First-principles data

Crystal	Symmetry	experimental value	Theory	Remark	Volume [Å³ per atom]
orthorhombic WTiIr2O8	Immm	-	DFT-r2SCAN	-	11
orthorhombic ordered Cd0.2Hg0.4Zn0.4Te	Imm2	-	DFT-r2SCAN	-	33
rhombohedral InAlO3	R3c	-	DFT-PBEsol	-	10
orthorhombic TaSi	Cmmm	-	DFT-PBE	-	16
rhombohedral BiGaO3	R32	-	DFT-PBEsol	-	13
cubic ordered In0.25Ga0.75N	P-43m	-	DFT-PBEsol	-	12
rhombohedral PbCdSeTe	R3m	-	SevenNet-0 (machine-learned potential)	-	29
orthorhombic CdSnO3	Pnma	-	SevenNet-0 (machine-learned potential)	-	13
orthorhombic BaSnO3	Imma	BaSnO3 (Pm-3m): volume = 13.87 Å³/atom (diffraction)	SevenNet-l3i5 (machine-learned potential)	-	15
orthorhombic Ba2ZnSb2	Ibam	volume = 35.37 Å³/atom (200 K, diffraction)	DFT-PBE	-	37
beta-Sn3N4	-	-	PBE+D3(BJ)	-	17
tetragonal TiAgAl2	P4/mmm	-	DFT-PBEsol	-	16
monoclinic ordered Hf0.5Ti0.5GeSi	C2	-	DFT-PBE	-	16
monoclinic ordered Ga0.4Al0.6As	Cm	-	DFT-PBEsol	doubtful: it relaxed to a cell whose proportions differ from the given one's by over 8%	23
pyrite-type PtSb2	Pa-3	volume = 22.28 Å³/atom (diffraction)	PET-MAD-S 1.6 (machine-learned potential)	-	23
tetragonal ordered InP0.6Sb0.4	I-4m2	-	PET-OMAD-S (machine-learned potential)	-	29
hexagonal IrAl3	P63/mmc	-	DFT-PBE	-	16
tetragonal NiCu2	I4/mmm	-	SevenNet-l3i5 (machine-learned potential)	-	11
hexagonal ordered Hf0.25Zr0.75N	P-6m2	-	DFT-PBEsol	-	12
cubic Ni3Al	Fm-3m	-	DFT-PBE	-	11
orthorhombic HfGeTe4	Cmc21	volume = 29.03 Å³/atom (290 K, diffraction)	PET-OMat-S (machine-learned potential)	-	31
MgCdS2	P4/mmm	-	DFT-PBE	-	20
orthorhombic PdNi6AgIn4	Pmm2	-	SevenNet-0 (machine-learned potential)	-	17
tetragonal FeCo2Pt3	P4/mmm	-	MACE-MPA-0 (machine-learned potential)	-	14
WMo3	P2/m	-	MACE-MPA-0 (machine-learned potential)	-	16
hexagonal AgZn2	P63/mmc	-	MACE-MPA-0 (machine-learned potential)	-	16
cubic antiperovskite Sr3SnO	-	-	WC	-	27
orthorhombic Nb2TaCN2	Amm2	-	MACE-MPA-0 (machine-learned potential)	-	11
tetragonal ordered Sn0.5Ge0.25Si0.25O2	I-4	-	MACE-MPA-0 (machine-learned potential)	-	10
Co4AlGa3	Im-3m	-	DFT-r2SCAN	-	11
orthorhombic ordered In0.8Ga0.2P	Imm2	-	DFT-PBEsol	-	24
trigonal CoCuSn2	P-3m1	-	DFT-r2SCAN	-	18